* Ge5STe4 [Cm], (010) surface plane, 8.2 Å slab: r2SCAN electron affinity 4.0 eV
* NaTl-type CdLi, (111) surface plane, 11.6 Å slab: WC (remark: doubtful: it includes the strain energy of another functional's geometry) surface energy 0.7 J/m²
* NiAs-type magnesium telluride, (10-10) surface plane, 10.9 Å slab: LDA surface energy 0.6 J/m²
* Ga2In2Te2SeS [Cm]: r2SCAN+D3(BJ) theoretical band gap 0.7 eV
* cesium iodate [R3m], N atom occupying an O lattice site (NO), on 1 of 27 sublattice sites: PBEsol net spin moment of the cell 1 μB, largest spin moment on one atom 0.577 μB
* SiS2O6 [P21/c]: PBE energy of formation -1.5 eV per atom
* Ga2AlBN4 [Amm2]: PET-MAD-S 1.6+D3(BJ) (machine-learned potential) (remark: doubtful: the cell is unstable against strain in DFT) shear modulus (Hill average) 64.98 GPa, Young's modulus (Hill average) 177.8 GPa, Poisson's ratio (Hill average) 0.368, Vickers hardness (empirical estimate) 9.812 GPa, longitudinal speed of sound in a polycrystal 7.841 km/s, transverse speed of sound in a polycrystal 3.586 km/s
* PbSi5C6 [P3m1], neutral Si antisite on the C site (SiC) (site 2 of 6), 36-site supercell, all Δμ = 0 relative to the elemental phases: PBEsol defect formation energy 2.7 eV
* In2GaAsSb2 [Imm2]: r2SCAN lattice constant a 4.421 Å, lattice constant b 13.33 Å, lattice constant c 6.258 Å, density 5.563 g/cm³, mean distance to the nearest neighbour 2.622 Å, shortest distance between two atoms 2.565 Å
* rutile zinc difluoride [P42/mnm]: PBEsol volume 12 Å³ per atom [experiment: volume = 11.56 Å³/atom (diffraction)]
* VTiO4 [Cmmm], (100) surface plane, 9.6 Å slab: LDA density of states within about 0.2 eV of the Fermi level 0.397 states/eV per atom, spin polarisation near the Fermi level 65.48 %
* Ca4SeS3O12 [Pm]: PBE mean electron mass 1.62 electron masses
* NaTl-type ZnLi [Fd-3m], Ga atom occupying a Zn lattice site (GaZn), on 1 of 16 sublattice sites: LDA substitution energy -0.5 eV
* SrPd2Ge2 [I4/mmm], Si substituting for Ge, 1 in 10: r2SCAN substitution energy -0.1 eV
* Sn3S2Se4, Ga atom occupying a Sn lattice site (GaSn) (next to 3 S and 3 Se) in a sheet, on 1 of 9 sublattice sites: HSE06 theoretical widest gap near the Fermi level 0.872 eV, theoretical gap between filled and empty levels 0.091 eV, net spin moment of the cell 1 μB, largest spin moment on one atom 0.247 μB
* iron [Fm-3m]: PBEsol (remark: doubtful) lattice constant a 3.403 Å, density 9.410 g/cm³, mean distance to the nearest neighbour 2.406 Å, mean distance from Fe to its 12 nearest neighbours 2.406 Å [experiment: a = 3.59 Å (γ, fcc); Fe (α bcc, Im-3m): density = 7.9 g/cm³]
* GaInAsSb [P3m1], (11-20) surface plane, 8.7 Å slab: LAK electron affinity 3.7 eV
* Ta2O5 [Cmmm], Ti substituting for Ta, 1 in 8: SevenNet-l3i5 (machine-learned potential) substitution energy 1.5 eV
* rock-salt ZrC [Fm-3m]: PBE volume 13 Å³ per atom [experiment: volume = 12.98 Å³/atom (298 K, diffraction)]
* alpha-rubidium tetrafluoroaluminate [P4/mbm], (100) surface plane, 10.4 Å slab: PBEsol electron affinity 1.5 eV
* Bi3Se2S [P-3m1], (11-20) surface, 4.5 Å film: PBE work function 3.4 eV
* CoMoSi [F-43m], Ru atom occupying a Co lattice site (RuCo), x_Ru = 25%: PBEsol net spin moment of the cell 0.000 μB, largest spin moment on one atom 0.000 μB
* PdNiGeSi [Pm]: RPBE energy of formation -0.3 eV per atom
* Cd2Y2Cs2TeSe5 [Amm2]: PBE hole mass (harmonic mean over directions) 0.453 m_e, energy of mixing from CsYCdSe3 and CsYCdTe3 in the Cmcm structure 9.168 meV/atom